When cubic TmZn [Pm-3m] is calculated with revTPSS, the elastic stiffness constant C33 is 104 GPa, the elastic stiffness constant C44 is 55.5 GPa and the elastic stiffness constant C66 is 55.5 GPa. In the lab, it shows a C44 of 52.2 GPa (300 K).
When wurtzite ZnO [P63mc] is calculated with PBE+D3, the formation enthalpy is -1.43 eV per atom. As measured, it has a formation enthalpy of -350.5 kJ/mol (wurtzite, 298.15 K).
We ran revPBE+D3 on B2 TiFe and found that its cell parameter a is 2.905 Å. In experiments on it, a = 2.976 Å.
When HoNiSb [F-43m] is calculated with r2SCAN+D4, the average volume per atom is 20.5 A^3/atom. Measurements on it find a volume of 20.46 Å³/atom (diffraction).
We ran DFT (LDA) on zinc-blende ZnSe [F-43m] and found that its cell parameter a is 5.568 Å. Experimentally, it has a = 5.667 Å (zinc blende, 300 K).
When monoclinic ZnB12O14(OH)10 [P21/c] is calculated with r2SCAN+rVV10, the energy of cohesion is 5.69 eV per atom.
When monoclinic Na2CdGe2Se6 [Cc] is calculated with optB88-vdW, the average volume per atom is 27.9 A^3/atom. Measurements on it find a volume of 27.11 Å³/atom (296 K, diffraction).
We ran r2SCANh on o-SiP (on the r2SCAN+rVV10 structure) and found that its calculated VBM–CBM gap is 1.92 eV. Experimentally, it has a band gap of 1.71 eV.
We ran DFT-HSE06 on double perovskite La2MgTiO6 and found that its cell parameter a is 5.536 Å, its c lattice constant is 9.596 Å and its angle β between lattice vectors a and c is 125.14 °. Measurements on it find a = 5.564 Å (powder XRD, on the paper's own axes).
We ran BEEF-vdW, with its ensemble's spread on scheelite-type BaMoO4 [I41/a] and found that its formation enthalpy is -2.64 eV per atom. In experiments on it, the formation enthalpy is -1550 kJ/mol (scheelite, tetragonal, powder, 298.15 K, solution calorimetry).
We ran PBE0 on monoclinic CuCd(SeO3)2 [P21/c] (on the r2SCAN structure) and found that its calculated VBM–CBM gap is 4.80 eV.
We ran BEEF-vdW on TiNiSb [F-43m] and found that its average volume per atom is 17.8 A^3/atom. Measurements on it find a volume of 16.87 Å³/atom (diffraction).
When hcp Er is calculated with LAK, the cell parameter a is 3.602 Å and the c lattice constant is 5.820 Å. Measurements on it find a = 3.56, c = 5.595 Å (hexagonal).
When HgCr2Se4 [Fd-3m] is calculated with vdW-DF3-opt2, the average volume per atom is 22.5 A^3/atom.
When α′-NaV2O5 is calculated with DFT-HSE06, the calculated minimum vertical gap between the valence and conduction bands is 1.56 eV. In the lab, it shows an optical gap of 0.9 eV (single crystal, 300 K, ellipsometry).
We ran r2SCAN0 on spinel ZnCr2Se4 and found that its m_spin(Cr) is 3.02 μB. In experiments on it, the ordered moment is 3.04 μB (for Cr, at 1.5 K, by neutron diffraction, on a powder).
We ran HSE06 with spin-orbit coupling on La3CuO2S3 [Pnma] (on the r2SCAN structure) and found that its calculated minimum vertical gap between the valence and conduction bands is 1.82 eV.
When orthorhombic CsDyZnTe3 [Cmcm] is calculated with optB88-vdW (remark: 4f levels left out), the calculated minimum vertical gap between the valence and conduction bands is 1.33 eV. Measurements on it find a band gap of 2.12 eV (approximate value).
When trigonal ZrSeS [P3m1] is calculated with LAK, the average volume per atom is 25.9 A^3/atom.
We ran optB88-vdW on α-Cr and found that its elastic stiffness constant C33 is 451 GPa, its elastic stiffness constant C44 is 92.6 GPa and its elastic stiffness constant C66 is 92.6 GPa. In experiments on it, the C44 is 101 GPa (single crystal).
When orthorhombic SrZrO3 [Pnma] (on the r2SCAN structure) is calculated with B3LYP, the calculated VBM–CBM gap is 5.68 eV.
We ran OFR2 on rock-salt NbC [Fm-3m] and found that its zone-centre transverse optical phonon frequency is 521 cm^-1. In the lab, NbC (Fm-3m) shows a zone-centre TO phonon of 17 THz (zone-centre optical mode, TO and LO not distinguished).
We ran DFT-PBE on triclinic BaPd(IO3)4 [P1] and found that its formation enthalpy is -0.67 eV per atom.
When zircon-type LuVO4 [I41/amd] is calculated with PBE+D3, the formation enthalpy is -3.00 eV per atom.